{"formula": "BaSrO2", "sg": "R-3m", "xc": "PBEsol+D3(BJ)", "atomic volume [Å3/atom]": 18}
{"formula": "cobalt vanadium selenide CoV₂Se₄", "sg": "C2/m, #12", "case": "uniaxially strained by +1% along [100]", "xc": "PET-OMAD-S (machine-learned potential)", "atomic volume [Å3/atom]": 16}
{"formula": "Bi₂O₂Te", "sg": "I4/mmm, #139", "xc": "DFT-PBEsol", "atomic volume [Å3/atom]": 20}
{"formula": "bismuth manganese selenide BiMnSe₃", "sg": "C2/m, #12", "xc": "rev-vdW-DF2", "atomic volume [Å3/atom]": 25}
{"formula": "NbZrAlN3", "sg": "I4mm", "xc": "DFT-PBE", "atomic volume [Å3/atom]": 11}
{"formula": "YNbO4", "sg": "Cmmm", "xc": "DFT-PBEsol", "atomic volume [Å3/atom]": 13, "measured": "YNbO4 (C2/c): volume = 12.36 Å³/atom (diffraction)"}
{"formula": "Cu₃PTe₄", "sg": "I4̄2m, #121", "xc": "DFT-PBEsol", "atomic volume [Å3/atom]": 25}
{"formula": "indium copper oxide InCu₃O₂", "sg": "Cmme, #67", "xc": "DFT-r2SCAN", "atomic volume [Å3/atom]": 15}
{"formula": "Ga₂PSb", "sg": "P4̄m2, #115", "case": "ε_biax = +2% in the (001) plane", "xc": "PBE+D3(BJ)", "atomic volume [Å3/atom]": 25}
{"formula": "anatase TiO₂", "xc": "DFT-PBEsol", "atomic volume [Å3/atom]": 11, "measured": "volume = 12.01 Å³/atom (diffraction)"}
{"formula": "Sr3Ru2O7", "sg": "I4/mmm", "case": "-1.5% uniaxial strain along [110]", "xc": "SevenNet-0 (machine-learned potential)", "atomic volume [Å3/atom]": 13, "measured": "unstrained Sr3Ru2O7 (I4/mmm): volume = 12.96 Å³/atom (diffraction)"}
{"formula": "Hg₄SeTe₃", "sg": "R3m, #160", "xc": "DFT-PBE", "atomic volume [Å3/atom]": 36}
{"formula": "Ti₃SeS₂", "sg": "P6̄m2, #187", "case": "uniaxially strained by -0.5% along [0001]", "xc": "GFN1-xTB (tight binding)", "atomic volume [Å3/atom]": 16}
{"formula": "indium vanadium oxide InV₃O₈", "sg": "Pnnm, #58", "xc": "PBE+U", "atomic volume [Å3/atom]": 14}
{"formula": "FeTe", "sg": "P63/mmc", "xc": "DFT-PBEsol", "atomic volume [Å3/atom]": 19}
{"formula": "Be3CuO4", "sg": "Amm2", "xc": "DFT-PBE", "atomic volume [Å3/atom]": 8}
{"formula": "L10 TiGa", "xc": "SCAN", "atomic volume [Å3/atom]": 15}
{"formula": "B19 MoIr", "sg": "Pmma, #51", "case": "uniaxially strained by -1% along [010]", "xc": "DFT-PBEsol", "atomic volume [Å3/atom]": 14, "measured": "unstrained MoIr (Pmma): volume = 14.64 Å³/atom (diffraction)"}
{"formula": "Sn₂GeTe₃", "sg": "P3̄m1, #164", "xc": "PET-OMAD-S (machine-learned potential)", "atomic volume [Å3/atom]": 29}
{"formula": "zinc nickel oxide Zn₂NiO₃", "sg": "P3̄m1, #164", "case": "ε_biax = -2% in the (0001) plane", "xc": "PET-OMat-S (machine-learned potential)", "atomic volume [Å3/atom]": 10}
{"formula": "barium tin titanium oxide Ba₂SnTiO₆", "sg": "P4/mmm, #123", "case": "4 GPa", "xc": "PET-MAD-S 1.6 (machine-learned potential)", "atomic volume [Å3/atom]": 13}
{"formula": "SnGeS2", "sg": "Pmn21", "xc": "rev-vdW-DF2", "atomic volume [Å3/atom]": 23}
{"formula": "tungsten sulfide WS₃", "sg": "P4/nmm, #129", "xc": "GFN1-xTB (tight binding)", "remark": "doubtful: it relaxed to a cell whose proportions differ from the given one's by over 8%", "atomic volume [Å3/atom]": 27}
{"formula": "strontium calcium titanium oxide Sr₂CaTi₂O₇", "sg": "I4mm, #107", "case": "uniaxially strained by -0.75% along [001]", "xc": "rigid-ion Morse (force field)", "atomic volume [Å3/atom]": 13}
{"formula": "InGa3Al2Sb6", "sg": "P3m1", "xc": "DFT (LDA)", "atomic volume [Å3/atom]": 29}
{"formula": "Ge4SSe3", "sg": "P4/mmm", "xc": "DFT-PBEsol", "atomic volume [Å3/atom]": 21}
{"formula": "K2VNbO6", "sg": "Fm-3m", "xc": "DFT-PBEsol", "atomic volume [Å3/atom]": 12}
{"formula": "cobalt nickel silicide CoNiSi₄", "sg": "P4/mmm, #123", "case": "ε_biax = -1.2% in the (001) plane", "xc": "revPBE", "atomic volume [Å3/atom]": 13}
{"formula": "tungsten carbide WC", "sg": "P6₃mc, #186", "case": "ε_biax = +2.4% in the (0001) plane", "xc": "MACE-MPA-0 (machine-learned potential)", "atomic volume [Å3/atom]": 12, "measured": "unstrained WC (P-6m2): volume = 10.38 Å³/atom (300 K, diffraction)"}
{"formula": "strontium aluminum tantalum oxide Sr₂AlTaO₆", "sg": "P4/mmm, #123", "case": "ε_biax = +0.5% in the (001) plane", "xc": "SevenNet-l3i5 (machine-learned potential)", "atomic volume [Å3/atom]": 12}
{"formula": "intermetallic Pt₂NiCuAl₅", "sg": "P3m1, #156", "case": "uniaxially strained by +1.5% along [0001]", "xc": "revTPSS", "atomic volume [Å3/atom]": 16}
{"formula": "aluminum indium antimonide Al₅InSb₆", "sg": "P31m, #157", "xc": "DFT (LDA)", "atomic volume [Å3/atom]": 29}